Simulation summary

At the r2SCAN level, BaTl2O4 (Cmcm) shows a calculated minimum vertical band gap of 0.610 eV.
According to revPBE0, Hg8Se3Te5 (P3m1) (remark: doubtful: the run may have ended in a false, metastable or unconverged electronic or spin state) has a calculated minimum vertical band gap of 0.395 eV.
At the LDA level, C12H10Cl2HgN2O4 (P-1, #2) (under an applied pressure of 1 GPa) shows a calculated minimum vertical band gap of 1.768 eV.
According to HSE06+D3, Ta2Se5 (Pmmn, #59) has a calculated minimum vertical band gap of 1.555 eV and a hole effective mass m_h* harmonically averaged over directions of 0.787 mₑ.
According to r2SCAN, Al5Ga2P6As (R3m) (at 2 GPa) has a calculated minimum vertical band gap of 2.306 eV.
According to CAM-B3LYP, Cd2Be4Se3Te3 (P3m1, #156) (+0.8% (0001) biaxial strain) has a calculated minimum vertical band gap of 4.004 eV.
At the PBEsol level, PbTiAs2O8 (C2/m, #12) (+1.5% (010) biaxial strain) shows a calculated minimum vertical band gap of 2.367 eV.
At the mTASK level, B5AlN4Sb2 (R3) (remark: doubtful: the gap is so narrow that the bands may be crossed or inverted) shows a calculated minimum vertical band gap of 1.058 eV.
According to HSE06@PBE, Hg2SO4 (P2/c) (+1.2% biaxial strain in the (001) plane) has a calculated minimum vertical band gap of 3.979 eV.
At the GLLB-SC level, Mg3Cd2ZnSe6 (P3m1, #156) shows a calculated minimum vertical band gap of 2.295 eV.
According to PBEsol+D3, Cs3Rb2AuSbP (R3m, #160) has a calculated minimum vertical band gap of 1.172 eV.
At the PBEsol level, chalcostibite CuSbS2 (Pnma) (-2.4% uniaxial strain along [010]) shows a calculated minimum vertical band gap of 1.056 eV. When unstrained CuSbS2 (Pnma) is measured, the smallest direct gap is 1.6 eV (300 K, optical absorption).
At the TPSSh level, Rb4NaI5 (Immm) shows a calculated minimum vertical band gap of 4.767 eV.
According to PBEsol, AgZnPO4 (I-4) has a calculated minimum vertical band gap of 2.290 eV.
At the HSE06 level, Pb5Se4Te (P3m1) shows a calculated minimum vertical band gap of 1.184 eV.
At the GAM level, ScIn3AlN5 (Imm2, #44) (+3% (001) biaxial strain) shows a calculated minimum vertical band gap of 0.621 eV.
At the HSE03 level, monoclinic InNbO4 (+1.5% uniaxial deformation along [010]) shows a calculated minimum vertical band gap of 4.618 eV and a median optical transition energy of 8.486 eV.
At the HSE06+D3 level, fcc Ar (Fm-3m, #225) (under an applied pressure of 3 GPa) shows a calculated minimum vertical band gap of 10.75 eV. Measurements on Ar (Fm-3m) at ambient pressure find a band gap of 14.15 eV.
According to M06-SX, AlInB8P6Sb4 (Pm, #6) (uniaxial [010] strain of +2%, laterally clamped) has a calculated minimum vertical band gap of 0.988 eV.
At the HSE12 level, Zn3In2Se6 (R3, #146) shows a calculated minimum vertical band gap of 2.218 eV.
According to evGW0@r²SCAN, Li3LaAs2 (P-3m1) has a calculated minimum vertical band gap of 1.504 eV.
At the HSE06@PBE level, CdZn4SeTe4 (Cm, #8) (+3.6% [0001]/[1-100] shear strain) shows a calculated minimum vertical band gap of 1.066 eV.
At the TASK level, K2NbVS4 (P-6m2, #187) shows a calculated minimum vertical band gap of 0.508 eV.
At the LDA level, C3H6CrN2O6 (P2_1/m, #11) (-2.25% (001) biaxial strain) shows a calculated minimum vertical band gap of 1.387 eV.